DFT results

Ca<sub>3</sub>Al<sub>2</sub>O<sub>6</sub> (tricalcium aluminate) (I4/mmm) by the Bethe-Salpeter equation for an X-ray absorption spectrum (on r²SCAN's bands) (remark: at one of O's 2 sites) -> BSE-calculated cross-section σ at the first peak of the oxygen K-edge NEXAFS spectrum 0.87 Mb
Mg2Hf2Te4IBr3 (P3m1) by r²SCAN+rVV10 -> enthalpy of formation -1.27 eV atom⁻¹
wurtzite MgTe (P63mc) by r²SCAN -> enthalpy of formation -1.06 eV atom⁻¹; vs measured: formation enthalpy -208 kJ/mol (wurtzite (B4), 298 K)
NbTiBaKO<sub>6</sub> (Pm) by r²SCAN -> B<sub>0</sub> 116 GPa
CuSrPF (P4/mmm) by r²SCAN+rVV10 -> energy width ΔE of the transparent range above the lowest plasmon resonance 0.13 eV, width of the photon-energy range with indefinite permittivity 0.76 eV, CIELAB chroma 17, CIE L* 52, CIE a* 2, b* component in CIE L*a*b* color space -17
MnTiGeO5 (P-1) by r²SCAN+U -> frequency of the lowest Γ-point optical mode 77 cm⁻¹
gold niobium telluride Au<sub>3</sub>NbTe<sub>4</sub> (P-3m1) by r²SCAN+rVV10 -> mean atomic volume 24.5 Å3/atom
V<sub>2</sub>O<sub>5</sub> (vanadium pentoxide) (Pmmn) by HSE06 -> enthalpy of formation -2.35 eV atom⁻¹; vs measured: formation enthalpy -1551 kJ/mol (powder, 298 K, standard enthalpy quoted from the CRC Handbook)